{"formula": "Ag2LiPO4", "sg": "Pmn2_1", "xc": "G0W0 from r2SCAN", "onset of fast impact ionization (II) by conduction electrons in one-shot GW [eV]": 9.5, "theoretical G₀W₀ bandgap E_g entering the impact ionisation rates [eV]": 3.36, "onset energy of fast impact ionization for holes (G0W0) [eV]": 6.1, "electron lifetime τ(E_c + 15 eV) from G_0W_0 [fs]": 2.18}
{"formula": "TaSbO5", "sg": "Cc", "xc": "G0W0 from r2SCAN", "onset of fast impact ionization (II) by conduction electrons in one-shot GW [eV]": 8.5, "theoretical G₀W₀ bandgap E_g entering the impact ionisation rates [eV]": 4.62, "onset energy of fast impact ionization for holes (G0W0) [eV]": 6.8, "electron lifetime τ(E_c + 15 eV) from G_0W_0 [fs]": 1.89}
{"formula": "GaLiO2", "sg": "Pna2_1", "xc": "G0W0 from r2SCAN", "onset of fast impact ionization (II) by conduction electrons in one-shot GW [eV]": 13.4, "theoretical G₀W₀ bandgap E_g entering the impact ionisation rates [eV]": 6.20, "electron lifetime τ(E_c + 15 eV) from G_0W_0 [fs]": 4.92, "experimental value": "band gap 5.6 eV (powder, optical band gap)"}
{"formula": "GaCsP", "sg": "P4_2/mcm", "xc": "G0W0 from r2SCAN", "onset of fast impact ionization (II) by conduction electrons in one-shot GW [eV]": 4.7, "onset energy of fast impact ionization for holes (G0W0) [eV]": 4.0, "electron lifetime τ(E_c + 15 eV) from G_0W_0 [fs]": 0.71, "theoretical G₀W₀ bandgap E_g entering the impact ionisation rates [eV]": 1.65}
{"formula": "HfCa4N4", "sg": "P-1", "xc": "G0W0 from r2SCAN", "onset of fast impact ionization (II) by conduction electrons in one-shot GW [eV]": 6.6, "theoretical G₀W₀ bandgap E_g entering the impact ionisation rates [eV]": 2.32, "onset energy of fast impact ionization for holes (G0W0) [eV]": 11.9, "electron lifetime τ(E_c + 15 eV) from G_0W_0 [fs]": 0.50}
{"formula": "InLi2PO2N2", "sg": "Pmn2_1", "xc": "G0W0 from r2SCAN", "onset of fast impact ionization (II) by conduction electrons in one-shot GW [eV]": 10.8, "theoretical G₀W₀ bandgap E_g entering the impact ionisation rates [eV]": 4.38, "onset energy of fast impact ionization for holes (G0W0) [eV]": 8.2, "electron lifetime τ(E_c + 15 eV) from G_0W_0 [fs]": 2.15}
{"formula": "TiNa2Se3", "sg": "C2/m", "xc": "G0W0 from r2SCAN", "onset of fast impact ionization (II) by conduction electrons in one-shot GW [eV]": 4.4, "onset energy of fast impact ionization for holes (G0W0) [eV]": 2.9, "electron lifetime τ(E_c + 15 eV) from G_0W_0 [fs]": 0.50}
{"formula": "Cs2HgGe", "sg": "Cmcm", "xc": "G0W0 from r2SCAN", "onset of fast impact ionization (II) by conduction electrons in one-shot GW [eV]": 2.6, "onset energy of fast impact ionization for holes (G0W0) [eV]": 1.5, "electron lifetime τ(E_c + 15 eV) from G_0W_0 [fs]": 0.56, "theoretical G₀W₀ bandgap E_g entering the impact ionisation rates [eV]": 0.71}
{"formula": "ordered PbZr0.5Ti0.5O3", "sg": "P4mm", "xc": "G0W0 from r2SCAN", "onset of fast impact ionization (II) by conduction electrons in one-shot GW [eV]": 7.6, "theoretical G₀W₀ bandgap E_g entering the impact ionisation rates [eV]": 3.77, "onset energy of fast impact ionization for holes (G0W0) [eV]": 6.3, "electron lifetime τ(E_c + 15 eV) from G_0W_0 [fs]": 0.74}
{"formula": "Bi2HfO4S", "sg": "P21/c", "xc": "G0W0 from r2SCAN", "onset of fast impact ionization (II) by conduction electrons in one-shot GW [eV]": 8.5, "onset energy of fast impact ionization for holes (G0W0) [eV]": 5.6, "electron lifetime τ(E_c + 15 eV) from G_0W_0 [fs]": 0.84, "theoretical G₀W₀ bandgap E_g entering the impact ionisation rates [eV]": 2.10}
{"formula": "ZnIn2O2F4", "sg": "P42/mnm", "xc": "G0W0 from r2SCAN", "onset of fast impact ionization (II) by conduction electrons in one-shot GW [eV]": 13.1, "theoretical G₀W₀ bandgap E_g entering the impact ionisation rates [eV]": 3.98, "onset energy of fast impact ionization for holes (G0W0) [eV]": 12.6, "electron lifetime τ(E_c + 15 eV) from G_0W_0 [fs]": 5.25}
{"formula": "TiPbBa2O6", "sg": "Amm2", "xc": "G0W0 from r2SCAN", "onset of fast impact ionization (II) by conduction electrons in one-shot GW [eV]": 11.0, "theoretical G₀W₀ bandgap E_g entering the impact ionisation rates [eV]": 1.85, "onset energy of fast impact ionization for holes (G0W0) [eV]": 3.7, "electron lifetime τ(E_c + 15 eV) from G_0W_0 [fs]": 1.53}